First-principles data

[PET-OMAD-S (machine-learned potential)] NaAlSi (space group P4/nmm), 6 GPa: single-crystal elastic constant C44 = 22.73 GPa, isotropic Poisson ratio (VRH) = 0.301, longitudinal wave speed cL in a polycrystal = 6.662 km/s, speed of sound (shear waves, polycrystal) = 3.556 km/s, Debye characteristic temperature from elastic data = 449.4 K; vs measured: NaAlSi (tetragonal anti-PbFCl type, P4/nmm) at ambient pressure: Debye temperature 385 K (calorimetric, low-temperature heat capacity)
[LDA] L21 NbNi2Al: density of states N(E) averaged over approximately EF ± 0.2 eV = 0.608 states/eV per atom, Fermi velocity averaged over the Fermi surface = 3.269 10⁵ m/s
[GGA-PBEsol] dolomite (CaMgC2O6), (0001) plane strained biaxially by -2%: cell length a = 4.722 Å, cell length c = 16.22 Å, crystal density = 2.933 g/cm^3, mean nearest-neighbour (NN) spacing = 1.473 Å, smallest first-neighbour distance of magnesium = 2.061 Å, longest Mg bond length in the first coordination shell = 2.061 Å; vs measured: unstrained CaMgC2O6 (dolomite, R-3): a = 4.808, c = 16.01 Å (299 K, X-ray diffraction), density 2.87 g/cm³ (from specific gravity)
[PET-OMAD-S (machine-learned potential)] IrCuAl4 (space group I422): arithmetic mean of the Voigt and Reuss shear moduli = 16.42 GPa, Young's modulus E in the Hill approximation = 47.21 GPa, single-crystal elastic constant C11 = 146.6 GPa, single-crystal elastic constant C12 = 144.2 GPa, single-crystal elastic constant C13 = 85.80 GPa, single-crystal elastic constant C33 = 200.8 GPa
[GGA-PBEsol] half-Heusler HfNiSn (space group F-43m): longitudinal wave speed cL in a polycrystal = 4.853 km/s, speed of sound (shear waves, polycrystal) = 2.801 km/s, Debye characteristic temperature from elastic data = 351.3 K
[LAK] cubic AlP, uniaxially strained by -1% along [111]: cell volume per atom = 21 A^3/atom
[PBEsol0] In2AlP2Sb (space group I-4m2): calculated Eg (direct) = 1.617 eV
[PET-OMat-S (machine-learned potential)] W2NiB2 (space group Immm): cell volume per atom = 10 A^3/atom
[GGA-PBEsol] ZrTaC2 (space group P4/nmm): electron-phonon resistivity at 300 K = 23 μΩ·cm
[GW (G0W0@PBE)] YScGa2N4 (space group P4mm): calculated Eg = 1.3 eV
[GGA-PBEsol] CsCl-type RuSi (space group Pm-3m), uniaxially strained by -0.75% along [110] (remark: without LO-TO splitting): highest-frequency Γ mode without LO–TO splitting = 253 1/cm
[GGA-PBEsol] Zn4S3O (space group P-43m): arithmetic mean of the Voigt and Reuss shear moduli = 34.88 GPa, Young's modulus E in the Hill approximation = 92.64 GPa, maximum zone-centre vibrational frequency of the computational cell = 395.9 1/cm, ΔE_mix vs. F-43m ZnS and F-43m ZnO = 68.16 meV/atom, isotropic Poisson ratio (VRH) = 0.328, longitudinal wave speed cL in a polycrystal = 5.492 km/s
[r²SCAN] NaTlSe2 (space group R-3m): electron effective mass = 0.33 m_e
[GFN1-xTB (tight binding)] zinc-blende BAs: cell volume per atom = 13 A^3/atom; vs measured: volume 13.63 Å³/atom (diffraction)
[HSE] GaAl2N3 (space group P3m1): calculated Eg (direct) = 4.314 eV; vs measured: GaAl2N3 (alloy, P63mc): band gap 4.87 eV (film, optical transmittance and reflectance)
[GGA-PBEsol] Ru2GeHf (space group P4/mmm): E_form = -0.5 eV per atom